First-principles data

monoclinic AgCu$_{3}$Ni$_{2}$ (Pm, monoclinic) by PBEsol → average volume per atom 12 Å³ per atom
tetragonal Cu$_{2}$NiZn (P4/mmm, tetragonal), +2% equibiaxial strain in (001) by PET-MAD-S 1.6 (machine-learned potential) → average volume per atom 12 Å³ per atom [experiment: unstrained Cu2NiZn (P4/mmm): volume 12.01 Å³/atom (diffraction)]
hexagonal ordered Sn$_{0.75}$Si$_{0.25}$ (P6$_{3}$mc, hexagonal) by GFN1-xTB (tight binding) → average volume per atom 31 Å³ per atom
L12 AuPd$_{3}$ by PET-OMat-S (machine-learned potential) → average volume per atom 16 Å³ per atom
β-MnO2 (P42/mnm) by PET-OMat-S (machine-learned potential) (remark: not the ground state) → average volume per atom 10 Å³ per atom [experiment: volume 9.26 Å³/atom (diffraction)]
B11 CuTi, +1% equibiaxial strain in (100) by PET-OMat-S (machine-learned potential) → average volume per atom 14 Å³ per atom [experiment: unstrained CuTi (P4/nmm): volume 14.22 Å³/atom (diffraction)]
tetragonal MgO (P4$_{2}$/mnm, tetragonal) by rSCAN → average volume per atom 12 Å³ per atom [experiment: MgO (Fm-3m): volume 9.44 Å³/atom (diffraction)]
rhombohedral CNbPV (R3m, rhombohedral) by PET-OMAD-S (machine-learned potential) → average volume per atom 12 Å³ per atom
hexagonal-diamond Ge by optB86b-vdW → average volume per atom 24 Å³ per atom [experiment: Ge (Fd-3m): volume 22.63 Å³/atom (diffraction)]
trigonal GaN$_{3}$Sc$_{2}$ (P3m1, trigonal) by CHGNet 0.3.0+D3(BJ) (machine-learned potential) → average volume per atom 13 Å³ per atom
ordered Ba<sub>0.5</sub>Ca<sub>0.5</sub>ZrO<sub>3</sub> (P4/mmm, tetragonal), P4/mmm (form 1) before relaxation by rigid-ion Morse (force field) → average volume per atom 14 Å³ per atom
tetragonal GeO$_{8}$SiSn$_{2}$ (I$\bar{4}$, tetragonal) by MACE-MPA-0+D3(BJ) (machine-learned potential) → average volume per atom 10 Å³ per atom
orthorhombic ordered Cd$_{0.5}$Hg$_{0.5}$Se (Pmn2$_{1}$, orthorhombic) by LDA → average volume per atom 28 Å³ per atom
double perovskite BiCs$_{2}$I$_{6}$Na, +1.5% equibiaxial strain in (111) by r²SCAN → average volume per atom 48 Å³ per atom
rhombohedral Bi$_{2}$KLiO$_{6}$ (R32, rhombohedral), at p = 3 GPa by PBEsol → average volume per atom 13 Å³ per atom
defect chalcopyrite CdAl2S4 (I-4) by PBE → average volume per atom 23 Å³ per atom [experiment: volume 22.82 Å³/atom (diffraction)]